Computed values

| formula | symmetry | system | experiment | theory | remark | result |
|---|---|---|---|---|---|---|
| MnP-type ZrTe | - | - | - | optB88-vdW | - | calculated Eg 0.0 eV |
| black P | Cmce | -2.25% uniaxial strain along [100] | unstrained P (orthorhombic A17 black phosphorus, Cmce): highest zone-centre phonon 467 cm⁻¹ (Raman) | HSE06+D3(BJ) | without LO-TO splitting | highest optical phonon frequency at Γ 509 cm-1 |
| ordered Ti0.5Hf0.5Ga3 | P4/mmm | on the lattice of ScHfGa6 | - | DFT (LDA) | doubtful | electronic density of states near the Fermi level (within about 0.2 eV) 0.543 states/eV per atom |
| ZrSi2C3 | I-4m2 | - | - | DFT-PBEsol | without LO-TO splitting | highest optical phonon frequency at Γ 800 cm-1 |
| GaB4P5 | R3m | - | - | DFT-PBEsol | - | minimum optical phonon frequency ω_min at the Γ point (imaginary modes negative) 83.62 cm-1 |
| YCuIn | P63/mmc | - | - | DFT-r2SCAN | without LO-TO splitting | highest optical phonon frequency at Γ 190 cm-1 |
| SrMoIr | P4/nmm | - | - | DFT (LDA) | - | formation energy per atom 0.0 eV per atom |
| HgAg2SiS4 | I-42m | - | - | DFT-r2SCAN | - | formation energy per atom -0.4 eV per atom |
| Co4Si | I4/m | - | - | MACE-MPA-0 (machine-learned potential) | - | G_Hill 83.82 GPa; Young's modulus (Voigt–Reuss–Hill average) 222.4 GPa; C11 294.3 GPa; C12 158.9 GPa; C13 179.4 GPa; C33 299.5 GPa |
| Sr4N2HBr | R-3m | - | - | PET-OMAD-S+D3(BJ) (machine-learned potential) | - | mean atomic volume 21 A^3/atom |
| NiP2 | Pnnm | - | NiP2 (C2/c): formation enthalpy -30.9 kcal/mol (298 K) | WC | doubtful: it includes the strain energy of another functional's geometry | formation energy per atom -0.5 eV per atom |
| HgTe | F-43m | at 4 GPa | HgTe (F-43m) at ambient pressure: volume 34.01 Å³/atom (diffraction) | r2SCANh | - | mean atomic volume 33 A^3/atom |